AgSn4 (Ccce) was studied in HSE06, where its bulk modulus equals 56 GPa.
SbAlPAs (Cc) was studied in MACE-MPA-0 (machine-learned potential), where its bulk modulus equals 40 GPa.
Within HSE06, Fr<sub>4</sub>ClBr<sub>3</sub> (Pm-3m) is found to have a bulk modulus of 11 GPa.
Y<sub>2</sub>PtAg intermetallic (Fm-3m) was studied in r2SCAN, where its bulk modulus equals 97 GPa.
Within PET-OMat-S (machine-learned potential), Hf4RuCo (I422) is found to have a bulk modulus of 127 GPa.
Within SevenNet-0 (machine-learned potential), the rubidium rhodium sulfide RbRhS<sub>2</sub> (R-3m) is found to have a bulk modulus of 54 GPa.
Within SevenNet-0 (machine-learned potential), the cesium cadmium gallium selenide CsCd<sub>2</sub>GaSe<sub>4</sub> (I-42m) is found to have a bulk modulus of 32 GPa.
IrPSe (P2<sub>1</sub>3) was studied in PET-OMat-S (machine-learned potential), where its bulk modulus equals 174 GPa.
NaSe<sub>2</sub>F<sub>2</sub> (C2/m) was studied in PBEsol, where its bulk modulus equals 25 GPa.
Ta5W2 (R-3m) was studied in PBEsol, where its bulk modulus equals 236 GPa.
Within PBEsol, ScNbMoGa intermetallic (P4mm) is found to have a bulk modulus of 133 GPa.
CuPt<sub>2</sub>Zn intermetallic (I-4m2) was studied in PET-OMat-S (machine-learned potential), where its bulk modulus equals 173 GPa.
the cesium rubidium potassium chloride CsRbK<sub>2</sub>Cl<sub>4</sub> (P2/m) was studied in PET-OMat-S+D3(BJ) (machine-learned potential), where its bulk modulus equals 17 GPa.
Within BEEF-vdW, ScBrI<sub>2</sub> (Cm) is found to have a bulk modulus of 6 GPa.
WMo<sub>2</sub>Mn intermetallic (F-43m) was studied in HSE06, where its bulk modulus equals 288 GPa.
Within PBEsol, the rubidium silver rhodium hydride Rb<sub>2</sub>AgRhH<sub>6</sub> (P-3m1) is found to have a bulk modulus of 22 GPa.
Within LDA, the lithium zinc tin sulfide Li<sub>2</sub>ZnSnS<sub>4</sub> (I-42m) is found to have a bulk modulus of 50 GPa.
Within PBEsol, SrCa<sub>3</sub>Cl<sub>4</sub>Br<sub>4</sub> (Cm) is found to have a bulk modulus of 25 GPa.
Within PBEsol, Rb<sub>3</sub>SbTe<sub>3</sub> (R3m) is found to have a bulk modulus of 12 GPa.
Within PET-MAD-S 1.6 (machine-learned potential), the rubidium silver zirconium fluoride RbAgZrF<sub>6</sub> (P312) is found to have a bulk modulus of 24 GPa.
CdHgSeTe (P3m1) was studied in PET-OMat-S (machine-learned potential), where its bulk modulus equals 37 GPa.
Within PBEsol, arsenopyrite (iron arsenic sulfide) (external pressure of 1.5 GPa) is found to have a bulk modulus of 172 GPa. In the lab, FeAsS (P21/c) shows a bulk modulus of 123 GPa (powder, synchrotron X-ray diffraction in a diamond anvil cell to 28.2 GPa).
Li2SnO3 (Cmmm) was studied in WC, where its bulk modulus equals 110 GPa.
Within PET-OMat-S (machine-learned potential), magnesium boron nitride (P6<sub>3</sub>/m) is found to have a bulk modulus of 129 GPa.
BaIr<sub>2</sub>Co intermetallic (R3m) was studied in PBEsol, where its bulk modulus equals 105 GPa.
ZrAuGa intermetallic (F-43m) was studied in PBEsol, where its bulk modulus equals 131 GPa.
Within PBEsol, Cu2TlGaSe4 (I-42m) is found to have a bulk modulus of 63 GPa.
NaGeCl3 (R3c) was studied in PET-OMat-S (machine-learned potential), where its bulk modulus equals 3 GPa.
Within PBEsol, the sodium manganese tin iodide Na<sub>2</sub>MnSnI<sub>6</sub> (R3) is found to have a bulk modulus of 21 GPa.
Within PBEsol, cadmium silicon phosphide chalcopyrite is found to have a bulk modulus of 83 GPa. In experiments on CdSiP2 (I-42d), the bulk modulus is 97 GPa (chalcopyrite).
Within SevenNet-l3i5 (machine-learned potential), the barium lead tin telluride BaPb<sub>2</sub>SnTe<sub>4</sub> (P2/m) is found to have a bulk modulus of 32 GPa.
Within PBEsol, Ni<sub>2</sub>GaAl intermetallic (Fm-3m) is found to have a bulk modulus of 177 GPa.